Calculated properties

arsenopyrite-type FeAsTe(0 1 0) surface, slab thickness = 12.1 Å / r²SCAN / ionization potential 5.27 eV
orthorhombic GdSeO3Cl(0 1 0) surface (space group Pnma), slab thickness = 7.0 Å / HSE06 / ionization potential 8.14 eV
monoclinic Cs4TeSSe4 (space group Cm) / PBE0 / computed E_gap 2.57 eV
monoclinic Cu6Zn6In (space group C2/m), V_Zn^0 defect (site 1 of 3), 26-atom supercell / HISS / density of states N(E) averaged over approximately EF ± 0.4 eV 0.210 states/eV per atom
orthorhombic InGa3AlP5(1 0 0) surface (space group Imm2), slab thickness = 5.9 Å / r²SCAN / surface energy σ 0.94 J/m^2
CuAl3 (space group R-3m), (11-20) surface, 7.0 Å film / PBEsol / density of states N(E) averaged over approximately EF ± 0.2 eV 0.364 states/eV per atom
triclinic MgCd6HgTe8 (space group P1) / r²SCAN / length of lattice vector a 4.635 angstrom / length of lattice vector b 8.019 angstrom / lattice parameter c 16.03 angstrom
AgCuS (space group Pnma), (100) surface, 15.9 Å film / r²SCAN+D3(BJ)-ATM / computed minimum vertical band gap 0.448 eV [expt.: bulk AgCuS (room-temperature orthorhombic (beta), Cmc21): band gap 0.9 eV (optical diffuse reflectance)]
Mn2Ni4Zn3 (space group C2/m), (100) surface, 11.2 Å film / HSE06 / electron work function 3.83 eV
monoclinic Sn4Ge3Si9 (space group Pm) / HSE06 / computed largest gap near EF 0.675 eV / computed E_LUMO − E_HOMO 0.675 eV
tetragonal Zr5TiZn4(1 1 0) surface (space group P4/mmm), slab thickness = 4.6 Å / r²SCAN / electron work function 3.94 eV
ilmenite-type zinc metastannate (space group R-3), Se_Sn defect, 1 of 8 replaced / HSE06 / substitution energy 4.51 eV